Ni23Ge6Te4 (No. 38) by r2SCAN+rVV10 => atomic volume 13 Å3/atom
MgGa2Te4 (No. 82) by DFT-r2SCAN => atomic volume 33 Å3/atom
Ti2O2N (No. 166) by DFT-r2SCAN => atomic volume 11 Å3/atom
NbMnCo2Sb2 (No. 122) by DFT-r2SCAN => atomic volume 17 Å3/atom
SrPtGe2Si2O10 (No. 114) by PBE0 => atomic volume 15 Å3/atom
Tl2TiF6 (No. 164) by DFT-PBEsol => atomic volume 16 Å3/atom
KY2CuS4 (No. 63) by DFT-r2SCAN => atomic volume 23 Å3/atom; vs observed: volume = 22.50 Å³/atom (diffraction)
MgB2C2 (No. 64) by DFT-r2SCAN => atomic volume 9 Å3/atom
BiInS2 (P21/m) by r2SCAN+rVV10 => atomic volume 26 Å3/atom
germanium diselenide (No. 137) by DFT-r2SCAN => atomic volume 27 Å3/atom
Cd16TeS15 (No. 229) by r2SCAN+rVV10 => atomic volume 20 Å3/atom
Hf15TaGe16 (Cm) by DFT-r2SCAN => atomic volume 18 Å3/atom
Cu16Zn8TiSi7Te16S16 (No. 3) by r2SCANh => atomic volume 22 Å3/atom
MnTiO4 (No. 14) by r2SCAN+U => atomic volume 10 Å3/atom
Ag5F (No. 164) by DFT-r2SCAN => atomic volume 16 Å3/atom
CsNa2SrPt6B2 (No. 191) by DFT-r2SCAN => atomic volume 19 Å3/atom